First-principles data

PBEsol gives CaCd2As2 (P-3m1) a crystal density of 5.879 g/cm3, an average nearest-neighbor distance of 2.757 angstrom, a lattice parameter a of 4.371 angstrom, a unit-cell edge length c of 7.081 angstrom and a mean distance between the arsenic site and the 7 closest atoms of 2.851 angstrom. In experiments on it, the density is 5.74 g/cm³ (CaAl2Si2 type, X-ray density, X-ray diffraction) and a = 4.391, c = 7.184 Å.
PBE gives NiSnTa2O8 (C2/m) an E_form of -2.04 eV/atom.
PET-MAD-S 1.6 (machine-learned potential) predicts that TlReS4 (I4_1/amd) has an E_form of -0.30 eV/atom.
PBEsol gives GeSi3O8 (C2) a minimum first-shell distance around O of 1.619 angstrom and a distance from O to its farthest first-shell neighbor of 1.743 angstrom.
PBEsol predicts that MnFeCo2 (P2/m) has an atomic volume of 10.9 Å³/atom.
PBEsol predicts that Sr3Hf2O7 (I4/mmm) (fixed Sr3Ti2O7 cell) has a me* of 0.44 m₀.
PBEsol gives Sc2GaIn3N6 (Cm) a calculated smallest direct gap of 1.407 eV.
PBE gives HfTi3O8 (P-4m2) a calculated Eg of 2.37 eV.
PBE gives Cd4SbB3O10 (Cm) a me* of 0.89 m₀.
HSE06@PBE predicts that Ga2AlPAs2 (C2) (+1.5% biaxial strain in the (001) plane) has a calculated smallest direct gap of 1.865 eV.
PBEsol gives MgZnSn4O10 (Amm2) (+1% biaxial strain in the (001) plane) (remark: doubtful) a mh* (harmonic average over directions) of 1.619 m₀.
r2SCAN predicts that Si5C (I-4m2) (uniaxial strain ∥ [001]: -1%) has a lattice parameter a of 3.591 angstrom, a unit-cell edge length c of 15.27 angstrom, a crystal density of 2.571 g/cm3, an average nearest-neighbor distance of 2.165 angstrom, a minimum first-shell distance around C of 2.048 angstrom and a distance from C to its farthest first-shell neighbor of 2.048 angstrom.
vdW-DF gives tetragonal lead titanate (remark: doubtful: it relaxed to a cell whose proportions differ from the given one's by over 8%) a lowest optical-branch frequency at the BZ center (negative for an imaginary mode) of 102.2 1/cm.
MACE-MPA-0 (machine-learned potential) gives In2GaAl3P6 (Cm) (remark: without LO-TO splitting) a top zone-centre optical mode of 420 1/cm.
optB86b-vdW gives Mn2NiPd (Pmmm) (fixed Mn2PtPd cell) a density of states within about 0.4 eV of the Fermi energy of 0.661 states/eV per atom and a highest spin moment of any atom of 3.675 μB.
PET-OMat-S (machine-learned potential) gives Ge2ScSbTe5 (Cm) an E_form of -0.38 eV/atom.